How well do first-principles methods describe LaAlSi2 (P-3m1)?

Lattice constant a: experiment: 4.196 Å (diffraction) | calculated: r²SCAN 4.171 Å; GGA-PBEsol 4.154 Å
Lattice constant c: experiment: 11.437 Å (diffraction) | calculated: GGA-PBEsol 11.29 Å; r²SCAN 11.54 Å
Volume: experiment: 21.80 Å³/atom (diffraction) | calculated: rev-vdW-DF2 21.81 Å³/atom; r²SCAN 21.74 Å³/atom; the RPA on the volume (on r2SCAN's orbitals) 21.55 Å³/atom; r2SCAN+rVV10 21.57 Å³/atom; SevenNet-l3i5 (machine-learned potential) 21.6 Å³/atom; GGA-PBE 21.76 Å³/atom; HISS 21.45 Å³/atom; PET-MAD-S 1.6 (machine-learned potential) 21.8 Å³/atom; GGA-PBEsol 21.09 Å³/atom; SG4 20.93 Å³/atom; MACE-MPA-0 (machine-learned potential) 21.63 Å³/atom; optPBE-vdW 22.02 Å³/atom; HSE 21.53 Å³/atom